Simulation summary

Sr2HfNbO6 (P21/c)
functional: r²SCAN+rVV10
mean atomic volume: 13.3 A^3/atom

AgCuIn2S4 (I-4)
functional: DFT (r2SCAN)
mean atomic volume: 22.8 A^3/atom

Sr2Nd4Y2Bi4O6Te (I4/mmm)
functional: DFT (r2SCAN)
mean atomic volume: 24.3 A^3/atom

W5ReC6 (P-62m)
functional: DFT (r2SCAN)
mean atomic volume: 10.3 A^3/atom

ZrW3O8 (P3m1)
functional: r²SCAN+U
mean atomic volume: 11.7 A^3/atom

Cu3Hf2Nb2O12 (Pn-3)
functional: r²SCAN+U
mean atomic volume: 11.6 A^3/atom

Cs2NaCu5Se6 (P-4m2)
functional: DFT (r2SCAN)
mean atomic volume: 24.2 A^3/atom

Cd2ZnBe7Te10 (P-4m2)
functional: r²SCAN+rVV10
mean atomic volume: 25.3 A^3/atom

Nd3AlS6 (Cmc21)
functional: HSEsol
mean atomic volume: 24.1 A^3/atom

ZnAl2Zr7N11 (Cm)
functional: DFT (r2SCAN)
mean atomic volume: 12.2 A^3/atom

Ni5Ti3O12 (R3)
functional: r²SCANh
mean atomic volume: 9.7 A^3/atom

NaCaMgAlS4 (Pc)
functional: DFT (r2SCAN)
mean atomic volume: 24.2 A^3/atom

VO(AsO4) (P4/n)
functional: r²SCAN+rVV10
mean atomic volume: 11.7 A^3/atom
measured: VO(AsO4) (P21/c): volume 11.92 Å³/atom (298 K, diffraction)

ScGa3O3N2 (P63/mmc)
functional: hybrid DFT (HSE06)
mean atomic volume: 11.2 A^3/atom

SnGe4Si5 (I-4)
functional: hybrid DFT (HSE06)
mean atomic volume: 22.3 A^3/atom

Te8S (C2)
functional: hybrid DFT (HSE06)
mean atomic volume: 36.1 A^3/atom